{"compound": "spinel CuRh₂S₄", "method": "DFT-PBEsol", "atomic volume [Å^3/atom]": 16, "measured": "volume 16.76 Å³/atom (diffraction)"}
{"compound": "elpasolite Cs₂F₆GaK", "method": "PET-OMat-S (machine-learned potential)", "atomic volume [Å^3/atom]": 19}
{"compound": "rhombohedral HgMg₂S₂Se", "space_group": "#160", "method": "DFT-r2SCAN", "atomic volume [Å^3/atom]": 25}
{"compound": "triclinic C₇H₅Br₂NO₂", "space_group": "#2", "system": "+2% strain applied along the [010] axis", "method": "r2SCAN+rVV10", "atomic volume [Å^3/atom]": 12, "measured": "unstrained C7H5Br2NO2 (P-1): volume 12.35 Å³/atom (293 K, diffraction)"}
{"compound": "tetragonal BiCeORu", "space_group": "#129", "method": "DFT-HSE06", "atomic volume [Å^3/atom]": 20}
{"compound": "monoclinic Au₆MnTi", "space_group": "#12", "method": "HSEsol", "atomic volume [Å^3/atom]": 17}
{"compound": "anti-CdI2-type OTi₂", "system": "+0.5% strain applied along the [0001] axis", "method": "PET-OMat-S (machine-learned potential)", "atomic volume [Å^3/atom]": 12}
{"compound": "trigonal Fe₄TaTi", "space_group": "#156", "method": "DFT-PBE", "atomic volume [Å^3/atom]": 13}
{"compound": "alpha-SnSe", "space_group": "Pnma", "method": "rev-vdW-DF2", "atomic volume [Å^3/atom]": 27, "measured": "SnSe (Fm-3m): volume 27.27 Å³/atom (diffraction)"}
{"compound": "hexagonal BaO₃Pt", "space_group": "#194", "method": "DFT-r2SCAN", "atomic volume [Å^3/atom]": 15}
{"compound": "RuPt2Ni2Co5", "space_group": "P4mm", "method": "PET-OMat-S (machine-learned potential)", "atomic volume [Å^3/atom]": 12}
{"compound": "triclinic C₂₂H₁₈Cl₂N₂Pd", "space_group": "#2", "system": "pressure: 6 GPa", "method": "r2SCAN+D3(BJ)", "atomic volume [Å^3/atom]": 8, "measured": "C22H18Cl2N2Pd (P-1) at ambient pressure: volume 11.11 Å³/atom (200 K, diffraction)"}